compound  space group  case  method  remark  top optical phonon [cm-1]  observed
trigonal Hf₂SnS₂Se₄  P3m1, #156  -  r2SCAN+D3(BJ)  without LO-TO splitting  331  -
rhombohedral CsK₂BiF₆  R3, #146  pressure: 6 GPa  r²SCAN  without LO-TO splitting  454  -
cubic VFeCoGa  F4̄3m, #216  +0.8% equibiaxial strain in (001)  r²SCAN  doubtful; without LO-TO splitting  257  -
hexagonal TiPdGe  P6̄2m, #189  +3.6% equibiaxial strain in (0001)  PBEsol  without LO-TO splitting  257  -
tetragonal H (hydrogen)  I4/mmm, #139  pressure: 2 GPa  r2SCAN+D3(BJ)  without LO-TO splitting  4408  H2 (P63/mmc) at ambient pressure: highest zone-centre phonon = 4150 cm⁻¹ (coherent Raman spectroscopy of the Q1(0) vibron)
orthorhombic Ta₂VGe₆  C222, #21  -  PBEsol  without LO-TO splitting  276  -
monoclinic K₃RbGe₂As₄  Cm, #8  ε_[100] = -1%, uniaxial  PBEsol  without LO-TO splitting  270  -
tetragonal InGaAl₂P₄  P4̄2m, #111  ε_[001] = +0.8%, uniaxial  PET-OMAD-S (machine-learned potential)  without LO-TO splitting  414  -
Ag2ScInS4  I-4  +1.2% shear strain between [001] and [100]  PBEsol  without LO-TO splitting  348  -
tetragonal In₂AlGaS₄  I4̄2m, #121  -  HSE06  without LO-TO splitting  459  -
AuIn2  Fm-3m  -0.8% uniaxial strain along [111]  PBEsol+SOC  without LO-TO splitting  125  -
SrYLiSe3  Cmcm  -  r²SCAN  without LO-TO splitting  413  -
cubic PdSn₂  Fm3̄m, #225  ε_[001] = +3%, uniaxial  PET-OMAD-S (machine-learned potential)  without LO-TO splitting  139  -
CrAl  Pm-3m  -  r²SCAN  not the ground state; without LO-TO splitting  330  -
β-zinc molybdate  -  -3% equibiaxial strain in (100)  r²SCAN  without LO-TO splitting  886  unstrained ZnMoO4 (P2/c): highest zone-centre phonon = 878 cm⁻¹ (powder, FT-Raman)
rhombohedral Sr₂TeBr₂  R3̄m, #166  ε_[0001] = +2.25%, uniaxial  HSE06+D3  without LO-TO splitting  160  -